Computed values

Within GGA-PBE, Mg3Nb6O11 (P-3m1) (no spin) is found to have a volume of 12.1 Å³ per atom. In experiments on Mg3Nb6O11 (P-3m1), the volume is 11.80 Å³/atom (diffraction). strontium iodate (P-3c1, #165) was studied in r2SCAN+rVV10, where its net moment equals 0.00 μB per atom. Within GGA-PBE, L10 CrPt (P4/mmm) is found to have a volume of 14.2 Å³ per atom. Within r2SCAN+rVV10, protactinium rhodium antimonide (Pa2RhSb4) (P-4m2, #115) is found to have a density of 10.06 g/cm³, an energy above competing phases of 13 meV/atom, a cohesive energy of 5.11 eV/atom and a states at Fermi level of 0.40 per eV per atom.